DFT results

## orthorhombic Sr4AuInN2 (space group Amm2, #38), +3.6% [100] uniaxial strain, lateral dimensions fixed
SevenNet-l3i5 (machine-learned potential) results
energy relative to the unstrained cell: 6.853 meV/atom
uniaxial stress, positive in tension: 2.282 GPa

## FeSi-type cobalt monosilicide, (001) in-plane biaxial strain of -1%
PBE results
lowest optical phonon at the zone centre (negative if imaginary): 193.6 cm⁻¹

## nitrate of potash phase IV, (001)-plane biaxial strain: +3%, cell clamped out of plane
LDA results
mean distance to the nearest neighbour: 1.547 Å
shortest distance from O to its first shell of neighbours: 1.251 Å
longest distance from O to its first shell of neighbours: 1.254 Å

## MoNb$_3$S$_4$Se$_4$ (space group No. 156)
PBE+D3(BJ) results
volume: 19.6 Å³ per atom

## PtGe2 (space group Pnnm)
PBEsol results
volume: 17.4 Å³ per atom
experimental value: volume 17.39 Å³/atom (diffraction)

## TiSiO4 (space group P-6m2)
PBE results
volume: 20.9 Å³ per atom

## MoSeTe (space group No. 12)
rev-vdW-DF2 results
density: 7.323 g/cm³
mean distance to the nearest neighbour: 2.611 Å

## Na$_4$PbO$_3$ (space group No. 9)
r²SCAN results
formation energy: -1.45 eV per atom

## MgLa$_2$TiO$_6$ (space group No. 14), at 12 GPa
PBE results
longest distance from O to its first shell of neighbours: 2.023 Å
change in volume: -6.971 %

## ordered Ba$_{0.5}$Sr$_{0.5}$TiO$_3$ (space group No. 160)
r²SCAN+D3(BJ)-ATM results
static dielectric constant: 87.2
experimental value: Ba0.5Sr0.5TiO3 (alloy, Pm-3m): static permittivity 1994 (ceramic, 298 K, at 100 MHz)

## KBiHf$_2$O$_6$ (space group No. 25), at 5 GPa
HSE06@PBE results
calculated smallest direct gap: 5.179 eV

## Li2RuAl (space group F-43m)
PET-MAD-S 1.6 (machine-learned potential) results
remark: without LO-TO splitting
highest zone-center phonon: 445 cm⁻¹

## KAu3S2 (space group C2/m)
r²SCAN+rVV10 results
calculated smallest direct gap: 1.483 eV

## Ta$_3$Co$_3$Ge$_2$Si (space group No. 174)
SevenNet-l3i5 (machine-learned potential) results
bulk modulus: 187 GPa

## pyrochlore calcium pyrotantalate, (111) in-plane biaxial strain of -0.75%
PBEsol results
electron effective mass: 0.68 electron masses

## W3VS8 (space group Imm2), -0.5% uniaxial strain along [100]
GFN1-xTB (tight binding) results
density of states within about 0.4 eV of the Fermi level: 0.377 states/eV per atom
energy relative to the unstrained cell: 0.171 meV/atom
uniaxial stress, positive in tension: -0.853 GPa

## RuAl$_2$ (space group No. 139), ε = +2% along [100], all other strain components zero
PBEsol results
energy relative to the unstrained cell: 4.693 meV/atom
uniaxial stress, positive in tension: 5.676 GPa

## P$_2$Se$_3$ (diphosphorus triselenide) (space group No. 14), -1.2% [100] uniaxial strain
PBE+D3(BJ) results
longest distance from P to its first shell of neighbours: 2.349 Å
mean transverse strain: 0.122 %

## Nb$_2$O$_5$ (niobia) (space group No. 11), ε = +2.4% along [100], all other strain components zero
PBE+D3(BJ) results
calculated smallest direct gap: 2.815 eV
experimental value: unstrained Nb2O5 (orthorhombic T-phase, Pbam): band gap 3.42 eV (powder, UV-vis spectroscopy)

## BaPbTi$_2$O$_6$ (space group No. 38)
PBE results
electron effective mass: 0.86 electron masses

## Hf$_2$MoTiS$_8$, atomically thin sheet
PBEsol results
magnetic moment: 0.06 μB per atom

## MgSnAs$_2$ (space group No. 160), -1.5% [11$\bar{2}$0] uniaxial strain
PBE results
energy relative to the unstrained cell: 1.096 meV/atom
uniaxial stress, positive in tension: -0.806 GPa

## RbLi2Sb (space group #225)
PBEsol results
elastic constant C44: 7.85 GPa
Poisson's ratio (Hill average): 0.288

## YOCl, sheet, on the lattice of BiOCl
HSE06@PBE results
ionization energy: 8.62 eV